Calculated properties

| Crystal | Symmetry | Case | Method | Remark | Result | expt. |
|---|---|---|---|---|---|---|
| trigonal TaSi7C8 | P3m1 | - | r²SCAN | - | DOS near EF (about ±0.4 eV) 0.141 states/eV per atom | - |
| hexagonal Cu5Ta | P6_322 | - | EAM (force field) | - | arithmetic mean of the Voigt and Reuss shear moduli 48.44 GPa; polycrystalline Young's modulus (Hill) 129.5 GPa; elastic stiffness constant C11 198.6 GPa; elastic stiffness constant C12 116.1 GPa; elastic stiffness constant C13 76.83 GPa; elastic stiffness constant C33 251.8 GPa | - |
| rhombohedral KCsClI | R3m | +3.38% shear, axes [1-100] and [0001] | PET-MAD-S 1.6 (machine-learned potential) | - | strain energy 1.727 meV/atom; tangential stress 0.391 GPa | - |
| SnZrTe4 | - | free-standing 2D crystal | GGA-PBE | without LO-TO splitting | highest Γ-point phonon frequency 183 cm⁻¹ | - |
| rhombohedral La2NP | R-3m | - | PET-OMAD-S (machine-learned potential) | - | elastic stiffness constant C44 47.04 GPa | - |
| hexagonal VCs2Ge3O9 | P6_3/m | - | PBE+U | - | formation enthalpy -2.22 eV atom⁻¹ | - |
| cubic GeSe | - | - | GGA-PBE | - | volume per atom 22.7 Å3/atom | GeSe (Pnma): volume 22.57 Å³/atom (diffraction) |
| rhombohedral Cu2AgNi | R3m | - | SevenNet-l3i5 (machine-learned potential) | - | elastic stiffness constant C44 28.79 GPa; Poisson's ratio νH in the Hill approximation 0.380; polycrystalline P-wave velocity 4.530 km s⁻¹; polycrystalline transverse sound velocity 1.995 km s⁻¹; Debye temperature from elastic constants 282.2 K | - |
| rock-salt BaS | Fm-3m | (001) biaxial strain, ε∥ = +1.5%, ε⊥ = 0 | GGA-PBEsol | - | direction-averaged hole mass mh (harmonic mean) 0.530 m0; strain energy 5.007 meV/atom; average in-plane stress (σxx + σyy)/2 (tensile > 0) 1.640 GPa | - |
| tetragonal SnSi2 | I4/mmm | (110) biaxial strain, ε∥ = -2.25%, ε⊥ = 0 | GGA-PBEsol | - | average nearest-neighbor distance 2.639 angstrom; shortest Si nearest-neighbour distance 2.484 angstrom; maximum distance from Si to its first-shell neighbors 2.534 angstrom | - |
| monoclinic Nb2Ti5N7 | C2/m | C2/m atomic arrangement with 33% mixed pairs | LDA | - | volume per atom 9.5 Å3/atom | - |
| TaNbW2S8 | Pmm2 | +4.5% biaxial strain in the (010) plane | GFN1-xTB (tight binding) | - | DOS near EF (about ±0.4 eV) 0.590 states/eV per atom; strain energy 39.36 meV/atom; average in-plane stress (σxx + σyy)/2 (tensile > 0) 7.302 GPa | - |
| hexagonal AgBSn | P6_3/mmc | - | PET-OMAD-S (machine-learned potential) | - | formation enthalpy 0.80 eV atom⁻¹ | - |
| cubic PtHfSi | F-43m | +2% equibiaxial strain in (110) | GGA-PBE | - | mass density 11.52 g/cm³; average nearest-neighbor distance 2.634 angstrom; shortest Hf nearest-neighbour distance 2.650 angstrom; maximum distance from Hf to its first-shell neighbors 2.671 angstrom; lattice strain Δd/d0 of the (110) planes -1.731 % | - |
| trigonal Al2Mo3Ti3C4 | P3m1 | +1% equibiaxial strain in (10-10) | GGA-PBEsol | - | DOS near EF (about ±0.4 eV) 0.446 states/eV per atom | - |
| SnS2 | - | sheet, on the lattice of PtS2 | r²SCAN | - | electron affinity 4.93 eV | - |
| C15 Ni2Hf | Fd-3m | - | GGA-PBE | - | volume per atom 13.8 Å3/atom | volume 13.72 Å³/atom (diffraction) |
| trigonal Ni2FeO3 | P-3m1 | +1.6% equibiaxial strain in (10-10) | PBE+U | not the ground state | maximum local spin moment 3.615 μB | - |
| trigonal ZnCd2S2Se | P3m1 | - | PBE+D3(BJ) | - | volume per atom 24.5 Å3/atom | - |
| trigonal GaIn3Se3S | P3m1 | at a pressure of 4 GPa | r²SCAN+rVV10 | - | calculated bandgap 1.02 eV | - |
| wurtzite SiGe | P63mc | -3.6% uniaxial strain along [0001] | Tersoff (force field) | - | volume per atom 20.8 Å3/atom | - |
| hexagonal Y10Ge3Si3 | P-62m | - | GGA-PBE | - | DOS near EF (about ±0.4 eV) 0.644 states/eV per atom | - |
| monoclinic AlGa2Sb3 | C2/m | -1% equibiaxial strain in (001) | r²SCAN | - | maximum distance from Sb to its first-shell neighbors 3.252 angstrom; lattice strain Δd/d0 of the (001) planes 0.835 % | - |
| trigonal Zn2CdS2Se | P3m1 | +2.4% equibiaxial strain in (0001) | GGA-PBEsol | - | volume per atom 22.7 Å3/atom | - |
| trigonal SnPb2Se3 | P-3m1 | - | GGA-PBE | - | lattice constant a 4.360 angstrom; c 10.69 angstrom; mass density 7.270 g/cm³; average nearest-neighbor distance 3.072 angstrom; shortest Pb nearest-neighbour distance 3.101 angstrom; maximum distance from Pb to its first-shell neighbors 3.107 angstrom | - |
| Sb4Ga2Se6Te3 | - | free-standing 2D crystal, in-plane εxx = εyy = +2% | GGA-PBE | - | strain energy 2.294 meV/atom; mean in-plane stress (σxx + σyy)/2 (negative in compression) 0.710 N/m | - |
| C15 Pd2Ca | - | - | PET-OMat-S (machine-learned potential) | without LO-TO splitting | highest Γ-point phonon frequency 238 cm⁻¹ | - |
| monoclinic MoWRe2Te8 | Pm | at a pressure of 6 GPa | PBE+D3(BJ) | - | volume per atom 22.3 Å3/atom | - |
| CoPt | Imm2 | - | EAM (force field) | without LO-TO splitting | highest Γ-point phonon frequency 251 cm⁻¹ | - |
| tetragonal CoFeNi | I4mm | - | MACE-MPA-0 (machine-learned potential) | - | softest optical mode frequency at q = 0 (negative if unstable) 133.9 cm⁻¹ | - |
| rhombohedral BiAgAuPd | R-3m | at a pressure of 10 GPa | LDA | - | DOS near EF (about ±0.2 eV) 0.278 states/eV per atom | - |
| chalcopyrite ZnSnP2 | I-42d | - | GGA-PBEsol | - | volume per atom 22.3 Å3/atom | - |